Calculated properties

At the PBE level, SnGeTe<sub>2</sub> (Cm, no. 8) (remark: without LO-TO splitting) shows an ω<sub>max</sub>(Γ) of 153 cm⁻¹.

According to SevenNet-0 (machine-learned potential), Al<sub>4</sub>Ni<sub>2</sub>PtRu (R-3m, no. 166) (remark: without LO-TO splitting) has an ω<sub>max</sub>(Γ) of 296 cm⁻¹.

According to MEAM (force field), B1 AlN ((111) in-plane biaxial strain of +1.6%) (remark: without LO-TO splitting) has an ω<sub>max</sub>(Γ) of 412 cm⁻¹. In the lab, AlN (F-43m) shows a highest zone-centre phonon of 646 cm⁻¹ (film, infrared spectroscopic ellipsometry).

According to PET-OMat-S (machine-learned potential), CuNi<sub>2</sub>Co (I-4m2, no. 119) (remark: without LO-TO splitting) has an ω<sub>max</sub>(Γ) of 278 cm⁻¹.

According to PBEsol, ZnPbS<sub>2</sub> (R-3m, no. 166) (remark: without LO-TO splitting) has an ω<sub>max</sub>(Γ) of 267 cm⁻¹.

According to MS2, trigonal Se (P3121) (remark: without LO-TO splitting) has an ω<sub>max</sub>(Γ) of 249 cm⁻¹. Experimentally, Se (P3121) has a highest zone-centre phonon of 29.5 meV (trigonal, A1 mode, Raman).

According to GFN1-xTB (tight binding), B20 CoSi ((111) in-plane biaxial strain of +0.8%) (remark: without LO-TO splitting) has an ω<sub>max</sub>(Γ) of 409 cm⁻¹. In the lab, unstrained CoSi (P213) shows a highest zone-centre phonon of 420 cm⁻¹ (single crystal, infrared reflectivity).

According to MACE-MPA-0 (machine-learned potential), AlSc<sub>3</sub>InN<sub>5</sub> (R3m, no. 160) (remark: without LO-TO splitting) has an ω<sub>max</sub>(Γ) of 647 cm⁻¹.

At the PBEsol level, Mg3ZnO4 (C2/m) (remark: without LO-TO splitting) shows an ω<sub>max</sub>(Γ) of 550 cm⁻¹.

At the r2SCAN level, ZrAl<sub>2</sub>BaO<sub>6</sub> (R32, no. 155) (remark: without LO-TO splitting) shows an ω<sub>max</sub>(Γ) of 762 cm⁻¹.

At the PBE level, TaScO<sub>4</sub> (Cmmm, no. 65) ((001) in-plane biaxial strain of -3.6%) (remark: without LO-TO splitting) shows an ω<sub>max</sub>(Γ) of 860 cm⁻¹.

According to LDA, cristobalite-type GeO<sub>2</sub> (P4<sub>1</sub>2<sub>1</sub>2, no. 92) ((001) in-plane biaxial strain of +1.2%) (remark: without LO-TO splitting) has an ω<sub>max</sub>(Γ) of 921 cm⁻¹. As measured, unstrained GeO2 (rutile-type, P42/mnm) has a highest zone-centre phonon of 873 cm⁻¹ (300 K, micro-Raman spectroscopy).